Formula  Symmetry  Method  Volume [Å³ per atom]  observed
Pb3Bi(PO4)3  Cc  r²SCANh  15  -
scheelite SrWO4  I41/a  r2SCAN meta-GGA  15  -
Cd$_{12}$Ge$_{17}$B$_8$O$_{58}$  P-4  PBE0  11  volume 11.02 Å³/atom (293 K, diffraction)
LiEuPSe$_4$  Ama2  AM05  25  -